Simulation summary

HSE06+D3 gives N (nitrogen) (space group P63/mmc, hexagonal) (under uniaxial strain of +1.5% in the [11-20] direction) (remark: without LO-TO splitting) a top zone-centre optical mode of 2556 cm-1. Experiment gives unstrained N2 (Pa-3) a highest zone-centre phonon of 2328 cm⁻¹ (Raman).
HSE06 predicts that In2Mg6N (space group Fm-3m, cubic) (remark: without LO-TO splitting) has a top zone-centre optical mode of 433 cm-1.
r2SCAN gives Ag2SiS3 (space group Cc, monoclinic) (at 8 GPa) (remark: without LO-TO splitting) a top zone-centre optical mode of 618 cm-1.
PET-MAD-S 1.6 (machine-learned potential) gives Zr5HfN6 (space group P-6m2, hexagonal) an enthalpy of formation of -1.97 eV/atom.
PET-OMat-S (machine-learned potential) gives Cd3Mg2S5 (space group R-3m, rhombohedral) an enthalpy of formation of -0.87 eV/atom.
r2SCAN predicts that LaYBiTe (space group Cm) has a mean atomic volume of 33.0 Å^3/atom.
BEEF-vdW predicts that Pt5S3Se5Te2 (space group P3m1, trigonal) (at 8 GPa) has a mean atomic volume of 19.3 Å^3/atom.
WC gives LiSc2TaO6 (space group R3) (+0.75% biaxial strain in the (0001) plane) a mean atomic volume of 11.5 Å^3/atom.